First-principles data

Zn<sub>3</sub>Ga<sub>6</sub>Ge<sub>3</sub>As<sub>4</sub>P<sub>8</sub> (C2, monoclinic) was studied in r2SCAN, where its shear modulus equals 53 GPa and its Young's modulus equals 130 GPa.
LaBi<sub>6</sub>SbS<sub>12</sub> (P2<sub>1</sub>/m, monoclinic) was studied in r2SCAN+rVV10, where its shear modulus equals 18 GPa and its Young's modulus equals 46 GPa.
Within r2SCAN, MgFe2O4 (P2/c) is found to have a shear modulus of 82 GPa and a Young's modulus of 215 GPa. When MgFe2O4 (alloy, Fd-3m) is measured, the shear modulus is 80.1 GPa (ultrasonics at 300 MPa).
Within r2SCAN, GaV2O4 (I41/amd) is found to have a shear modulus of 76 GPa and a Young's modulus of 203 GPa.
vulcanite CuTe was studied in r2SCAN+rVV10, where its shear modulus equals 16 GPa and its Young's modulus equals 41 GPa.
Within r2SCAN+rVV10, Cs<sub>2</sub>Sc<sub>15</sub>In<sub>15</sub>Te<sub>32</sub> (R-3m, rhombohedral) is found to have a shear modulus of 22 GPa and a Young's modulus of 55 GPa.
ScHf<sub>4</sub>Ir<sub>2</sub>Cu<sub>3</sub>Sn<sub>5</sub> (C2, monoclinic) was studied in r2SCAN, where its shear modulus equals 71 GPa and its Young's modulus equals 178 GPa.
Hf5Si3 (P63/mcm) was studied in r2SCAN, where its shear modulus equals 96 GPa and its Young's modulus equals 237 GPa.
NiHg<sub>2</sub>S (R3m, rhombohedral) was studied in r2SCAN, where its shear modulus equals 8 GPa and its Young's modulus equals 22 GPa.
La<sub>2</sub>GaN<sub>3</sub> (C2/c, monoclinic) was studied in r2SCAN+rVV10, where its shear modulus equals 67 GPa and its Young's modulus equals 173 GPa.
Ni<sub>6</sub>Cu<sub>3</sub>InGa<sub>2</sub> (P-3m1, trigonal) was studied in r2SCAN, where its shear modulus equals 69 GPa and its Young's modulus equals 183 GPa.
RhZr<sub>2</sub>N<sub>2</sub>Se<sub>2</sub> (R-3m, rhombohedral) was studied in r2SCAN, where its shear modulus equals 35 GPa and its Young's modulus equals 97 GPa.
Sr<sub>4</sub>AgScTe<sub>2</sub>O<sub>12</sub> (P-1, triclinic) was studied in r2SCAN, where its shear modulus equals 52 GPa and its Young's modulus equals 138 GPa.
Within r2SCAN, Pd5ZnI (P4/mmm) is found to have a shear modulus of 32 GPa and a Young's modulus of 88 GPa.
SrPd<sub>5</sub>Si (P4/mmm, tetragonal) was studied in r2SCAN, where its shear modulus equals 41 GPa and its Young's modulus equals 109 GPa.
Within r2SCAN, Ru2ZrPb (Fm-3m) is found to have a shear modulus of 97 GPa and a Young's modulus of 249 GPa.